DFT results

DFT-PBEsol predicts that Al2ScYN4 (P4/mmm) has a lattice parameter along the a axis of 3.151 Å, a unit cell dimension c of 8.841 Å, a theoretical density of 4.612 g/cm^3 and a mean NN distance of 2.137 Å. DFT (r2SCAN) gives VTi3Si8 (Amm2) ((001) biaxial strain, ε = -0.8%) a lattice parameter along the a axis of 7.056 Å, a unit-cell parameter b of 3.469 Å, a unit cell dimension c of 13.43 Å, a theoretical density of 4.236 g/cm^3, a mean NN distance of 2.460 Å and a minimum first-shell distance around Ti of 2.536 Å. DFT-PBE predicts that ordered Al0.5Ga0.5As0.25P0.25Sb0.5 (Pm) has a lattice parameter along the a axis of 7.258 Å, a unit-cell parameter b of 4.190 Å, a unit cell dimension c of 7.273 Å, a theoretical density of 4.320 g/cm^3, a mean NN distance of 2.495 Å and an angle β between the conventional lattice vectors a and c of 109.3 °. DFT-PBE predicts that LuY2LaO6 (P3m1) (+3% strain applied along the [0001] axis) has a lattice parameter along the a axis of 3.691 Å, a unit cell dimension c of 12.21 Å, a theoretical density of 6.774 g/cm^3, a mean NN distance of 2.302 Å, a minimum first-shell distance around La of 2.283 Å and a maximum distance from La to its first-shell neighbors of 2.675 Å. DFT-PBEsol predicts that CrCuS2 (R-3m) has a lattice parameter along the a axis of 3.466 Å, a unit cell dimension c of 20.29 Å, a theoretical density of 4.240 g/cm^3 and a mean NN distance of 2.183 Å. When CrCuS2 (R-3m) is measured, a = 3.482, c = 18.686 Å (rhombohedral). DFT-PBEsol gives Hf2AlAuO6 (Pmm2) (at a pressure of 5 GPa) a lattice parameter along the a axis of 3.514 Å, a unit-cell parameter b of 8.893 Å, a unit cell dimension c of 4.009 Å, a theoretical density of 8.972 g/cm^3, a mean NN distance of 1.962 Å and a mean distance between the hafnium site and the 5 closest atoms of 2.009 Å. r2SCAN+D3(BJ) gives MoNbSe4 (Cm) (-0.75% strain applied along the [100] axis) a lattice parameter along the a axis of 12.71 Å, a unit-cell parameter b of 3.390 Å, a unit cell dimension c of 5.875 Å, a theoretical density of 6.701 g/cm^3, a mean NN distance of 2.545 Å and a minimum first-shell distance around Nb of 2.566 Å. DFT-PBEsol predicts that Sn2CuAg5 (Pm) (+1% strain applied along the [100] axis) has a lattice parameter along the a axis of 5.097 Å, a unit-cell parameter b of 4.691 Å, a unit cell dimension c of 5.869 Å, a theoretical density of 9.944 g/cm^3, a mean NN distance of 2.854 Å and a minimum first-shell distance around Sn of 2.837 Å. DFT-PBE predicts that CuAu-I ordered In0.5Ga0.5As has a lattice parameter along the a axis of 4.214 Å, a unit cell dimension c of 5.996 Å, a theoretical density of 5.215 g/cm^3, a mean NN distance of 2.554 Å, a minimum first-shell distance around Ga of 2.521 Å and a maximum distance from Ga to its first-shell neighbors of 2.521 Å. DFT-PBE predicts that 2H-Si0.5Ge0.5 (-3% strain applied along the [11-20] axis) has a lattice parameter along the a axis of 3.933 Å, a unit cell dimension c of 6.526 Å, a theoretical density of 3.901 g/cm^3, a mean NN distance of 2.391 Å, a minimum first-shell distance around Si of 2.391 Å and a maximum distance from Si to its first-shell neighbors of 2.430 Å. DFT-PBE predicts that Si2CGe (P3m1) has a lattice parameter along the a axis of 3.464 Å, a unit cell dimension c of 17.80 Å, a theoretical density of 3.791 g/cm^3, a mean NN distance of 2.059 Å, a minimum first-shell distance around C of 1.905 Å and a maximum distance from C to its first-shell neighbors of 2.075 Å. DFT-PBEsol predicts that Co9Ta2Ti (P4/mmm) has a lattice parameter along the a axis of 3.570 Å, a unit cell dimension c of 10.68 Å, a theoretical density of 11.47 g/cm^3, a mean NN distance of 2.508 Å, a minimum first-shell distance around Ta of 2.524 Å and a maximum distance from Ta to its first-shell neighbors of 2.543 Å. DFT (r2SCAN) gives Zn3Mg3SSe5 (Cm) ((001) biaxial strain, ε = +1.5%) a lattice parameter along the a axis of 7.140 Å, a unit-cell parameter b of 12.37 Å, a unit cell dimension c of 7.017 Å, a theoretical density of 3.962 g/cm^3, a mean NN distance of 2.468 Å and a minimum first-shell distance around Zn of 2.412 Å. DFT-PBEsol gives SrAuSi3 (I4mm) (+1.5% biaxial strain in the (001) plane) a lattice parameter along the a axis of 4.446 Å, a unit cell dimension c of 9.763 Å, a theoretical density of 6.349 g/cm^3, a mean NN distance of 2.654 Å, a minimum first-shell distance around Si of 2.493 Å and a maximum distance from Si to its first-shell neighbors of 2.531 Å. Experiment gives unstrained SrAuSi3 (I4mm) a = 4.409, c = 9.947 Å. r2SCAN+D3(BJ) gives ordered Hf0.5Zr0.25Ti0.25Se2 (P-3m1) ((0001) biaxial strain, ε = +1.2%) a lattice parameter along the a axis of 3.755 Å, a unit cell dimension c of 24.41 Å, a theoretical density of 6.281 g/cm^3, a mean NN distance of 2.652 Å, a minimum first-shell distance around Ti of 2.598 Å and a maximum distance from Ti to its first-shell neighbors of 2.598 Å. DFT (LDA) predicts that Cd4PbS4Se (I-4m2) has a lattice parameter along the a axis of 4.165 Å, a unit cell dimension c of 30.12 Å, a theoretical density of 5.492 g/cm^3 and a mean NN distance of 2.537 Å. DFT-PBEsol gives ZrTiO4 (I-4m2) a lattice parameter along the a axis of 3.883 Å, a unit cell dimension c of 10.12 Å, a theoretical density of 4.418 g/cm^3 and a mean NN distance of 1.980 Å. In experiments on ZrTiO4 (orthorhombic, Pbcn), the density is 5.15 g/cm³ (theoretical density from unit cell). DFT-PBE predicts that L12 ScAl3 (Pm-3m) has a lattice parameter along the a axis of 4.106 Å, a theoretical density of 3.019 g/cm^3, a mean NN distance of 2.904 Å, a minimum first-shell distance around Al of 2.904 Å and a maximum distance from Al to its first-shell neighbors of 2.904 Å. In the lab, it shows a = 4.1 Å (Cu3Au type) and a density of 3.032 g/cm³ (X-ray density). DFT (LDA) gives w-BN (-1% strain applied along the [1-100] axis) a lattice parameter along the a axis of 2.509 Å, a unit cell dimension c of 4.183 Å, a theoretical density of 3.594 g/cm^3, a mean NN distance of 1.540 Å, a minimum first-shell distance around N of 1.540 Å and a maximum distance from N to its first-shell neighbors of 1.565 Å. Experiment gives unstrained BN (wurtzite, P63mc) a = 2.55 Å (300 K) and a density of 3.48 g/cm³ (300 K). DFT-PBEsol gives ordered Cd0.2Hg0.4Zn0.4Te (Imm2) (+0.75% strain applied along the [100] axis) a lattice parameter along the a axis of 4.503 Å, a unit-cell parameter b of 4.473 Å, a unit cell dimension c of 31.55 Å, a theoretical density of 6.700 g/cm^3, a mean NN distance of 2.727 Å and a minimum first-shell distance around Zn of 2.655 Å. DFT-PBEsol predicts that delafossite InCuO2 (R-3m) ((0001) biaxial strain, ε = -2%) has a lattice parameter along the a axis of 3.244 Å, a unit cell dimension c of 17.53 Å, a theoretical density of 6.558 g/cm^3, a mean NN distance of 1.913 Å, a minimum first-shell distance around In of 2.169 Å and a maximum distance from In to its first-shell neighbors of 2.169 Å. In the lab, unstrained InCuO2 (3-layer polytype, R-3m) shows a = 3.29, c = 17.39 Å (powder). DFT-PBEsol gives NbW3 (Fm-3m) a lattice parameter along the a axis of 6.354 Å, a theoretical density of 16.68 g/cm^3 and a mean NN distance of 2.752 Å. DFT-PBEsol predicts that AlCu2ScO4 (C2/m) ((001) biaxial strain, ε = +1.5%) has a lattice parameter along the a axis of 11.58 Å, a unit-cell parameter b of 3.071 Å, a unit cell dimension c of 5.248 Å, a theoretical density of 4.755 g/cm^3, a mean NN distance of 1.888 Å and a minimum first-shell distance around Al of 1.904 Å. DFT-PBEsol gives AgW (Cmmm) a lattice parameter along the a axis of 3.019 Å, a unit-cell parameter b of 4.390 Å, a unit cell dimension c of 4.864 Å, a theoretical density of 15.03 g/cm^3, a mean NN distance of 2.664 Å and a minimum nearest-neighbour distance for W of 2.664 Å.